Computed values

Formula	Symmetry	System	Functional	Remark	Result	expt.
PbSn₄Te₅	I4	-	PET-OMat-S (machine-learned potential)	-	heat of formation -0.32 eV/atom	-
Al₂Bi₅In₄P	P3m1	-	PBE0	doubtful	calculated band gap 0.21 eV	-
AgAlO2	P63/mmc	+1.5% biaxial strain in the (11-20) plane	r²SCAN	-	volume per atom 11.3 Å3/atom	unstrained AgAlO2 (P63/mmc): volume 11.09 Å³/atom (diffraction)
LaGa6	P4/mmm	-	PET-MAD-S 1.6 (machine-learned potential)	-	lowest zone-center optical phonon frequency (negative if imaginary) -42.55 cm⁻¹	-
AlB2-type B₂Nb	-	-	LDA	-	volume per atom 8.9 Å3/atom	-
F₅KRbSc	Pmmm	fixed RbKAlF₅ cell	r²SCAN	without LO-TO splitting	ω_max(Γ) 856 cm⁻¹	-
Cd₃STe₂	Imm2	-	PBEsol	without LO-TO splitting	ω_max(Γ) 265 cm⁻¹	-
AuCo₄Lu	F4̄3m	-	optB86b-vdW+SOC	-	largest local magnetic moment (spin contribution) 1.473 Bohr magnetons; maximum absolute site-resolved orbital moment m_orb 0.101 Bohr magnetons	-
Al₂Se₃TeTl₂	P3m1	-	optPBE-vdW	without LO-TO splitting	ω_max(Γ) 327 cm⁻¹	-
Si₇Sn₃	I4̄m2	+1.5% uniaxial deformation along [110]	r²SCAN	-	strain-induced change in total energy 1.585 meV per atom; uniaxial stress (tension positive) 1.444 GPa	-
CrNb₃V₂	Cmmm	-	LDA	doubtful: it includes the strain energy of another functional's geometry	alloy formation enthalpy from the Cmmm parent compounds V₅Cr and Nb₅Cr 35.03 meV per atom	-
monoclinic Ba₂BiO₆Ta	-	+3% equibiaxial strain in (100)	HSE06	-	calculated Eg (direct) 3.483 eV	Ba2BiO6Ta (R-3): band gap 3.2 eV (film, 40 nm, optical absorption)
GdInO₃	R3̄c	-	MACE-MPA-0 (machine-learned potential)	-	volume per atom 13.9 Å3/atom	GdInO3 (P63cm): volume 14.27 Å³/atom (273 K, diffraction)
AlCuNiTi	P6̄m2	-	SevenNet-l3i5 (machine-learned potential)	-	heat of formation -0.42 eV/atom	-
BrCl₂Cu₂HgI	P1	+0.8% equibiaxial strain in (001)	HSE06	-	calculated Eg (direct) 1.765 eV; strain-induced change in total energy 0.249 meV per atom; mean in-plane stress σ∥ (positive = tensile) 0.175 GPa	-
ErCu4Zn	F-43m	-	r²SCAN	doubtful: the run may have ended in a false, metastable or unconverged electronic or spin state	total magnetic moment per atom 0.46 μ_B/atom	-